Benchmark for BaNi2Si2 (Cmcm)

Volume: calculated: r2SCAN+rVV10 19.43 Å³/atom; r2SCAN meta-GGA 19.73 Å³/atom; GGA-PBE 19.96 Å³/atom | lab: 19.70 Å³/atom (diffraction)